Crystal & Space group & System & Functional & Remark & Result & experiment \\
\hline
HfMoC(11$\bar{2}$0) surface & No. 156 & film thickness 7.8 Å & DFT (PBE) & - & surface energy 2.67 J/m2 & - \\
Cd3HgTe4 & P-43m & - & PET-MAD-S 1.6 (machine-learned potential) & - & bulk modulus 38 GPa & - \\
CrPt3Se8 & - & sheet & DFT (PBE) & not the ground state & largest spin moment on one atom 2.565 μB & - \\
CoAg(10$\bar{1}$0) surface & No. 166 & film thickness 6.3 Å & DFT-LDA & - & work function 4.80 eV & - \\
orthorhombic GeS & No. 62 & 2D slab, number of layers: 3 & GLLB-SC & doubtful & hole mass (harmonic mean over directions) 0.722 m_e & - \\
MnVN$_{2}$(11$\bar{2}$0) surface & No. 166 & film thickness 4.3 Å & DFT (PBE) & - & magnetic moment 0.85 μB/atom & - \\
PbFCl-type BaFCl(100) surface & - & film thickness 6.5 Å & PBE0@PBE & - & calculated band gap 6.47 eV & - \\
beta-Si$_{3}$N$_{4}$(0001) surface & - & film thickness 5.8 Å & HSE06@PBE & - & electron affinity 3.35 eV & Si3N4 (amorphous): electron affinity = 2 eV \\
CuZnH3 & Pm-3m & - & DFT (PBEsol) & - & density of states within about 0.4 eV of the Fermi level 0.229 states/eV per atom & - \\
Cd$_{2}$P$_{3}$Cl & No. 15 & - & r2SCAN+rVV10 & doubtful: it includes the strain energy of another functional's geometry & formation energy -0.48 eV/atom & - \\
Ge$_{2}$N$_{2}$O(010) surface & No. 36 & film thickness 11.7 Å & DFT-LDA & - & ionization potential 6.94 eV & - \\
Zr$_{2}$CN & No. 123 & - & DFT (PBE) & - & density of states within about 0.4 eV of the Fermi level 0.253 states/eV per atom; energy of mixing from ZrN and ZrC in the Fm-3m structure -46.35 meV/atom & - \\
hcp Zn(0001) surface & - & film thickness 16.8 Å & DFT (PBEsol) & doubtful & surface energy 0.55 J/m2 & surface energy = 0.4 J/m² (single crystal, (0001) face, 298 K, approximate value, cleavage) \\
scrutinyite-type SnO$_{2}$(010) surface & - & film thickness 8.7 Å & DFT (PBE) & - & calculated smallest direct gap 1.107 eV & SnO2 (Pbcn): band gap = 3.74 eV (film, optical transmission) \\
CoNiSi4 & P4/mmm & (101) surface, 9.3 Å film & DFT-LDA & doubtful: it includes the strain energy of another functional's geometry & surface energy 1.63 J/m2 & - \\
Ge$_{8}$S$_{4}$Te$_{3}$Se & No. 8 & - & PET-MAD-S 1.6 (machine-learned potential) & doubtful: it includes the strain energy of another functional's geometry & formation energy -0.12 eV/atom & - \\
Bi$_{3}$SbTe$_{6}$ & No. 6 & 2D slab, 1 monolayer & PBE+D3(BJ) & - & mean distance to the nearest neighbour 3.056 Å; height between the outermost atoms 7.562 Å; lattice constant a 4.318 Å; lattice constant b 7.497 Å & - \\
face-centered tetragonal In(110) surface & - & film thickness 19.5 Å & DFT-LDA & - & density of states within about 0.2 eV of the Fermi level 0.544 states/eV per atom & - \\
NiCu & C2/m & - & r2SCAN+rVV10 & - & mean Fermi velocity 2.510 10⁵ m/s & - \\
ordered Sn$_{0.2}$Si$_{0.3}$Ge$_{0.5}$ & No. 5 & Ga$_{\mathrm{Si}}$ (site 1 of 2), 1 out of 9 & DFT (r2SCAN) & - & calculated widest gap near the Fermi level 0.678 eV; calculated gap between filled and empty levels 0.000 eV & - \\
W$_{3}$Re & No. 71 & - & DFT (PBEsol) & - & calculated band gap 0.00 eV & W3Re (A15, Pm-3n): band gap = 0 eV (a metal, no gap) \\
2H-WTe$_{2}$ & No. 194 & V$_{\mathrm{Te}}^{0}$, 24-atom host supercell, Te-rich regime & PET-OMat-S (machine-learned potential) & doubtful: it includes the strain energy of another functional's geometry & formation energy 2.67 eV & - \\
corundum V$_{2}$O$_{3}$(0001) surface & - & film thickness 4.7 Å & DFT (PBEsol) & - & surface energy 1.88 J/m2 & - \\
zinc-blende GaP & No. 216 & - & PET-OMat-S+D3(BJ) (machine-learned potential) & - & volume 20.2 Å³/atom & volume = 20.24 Å³/atom (diffraction) \\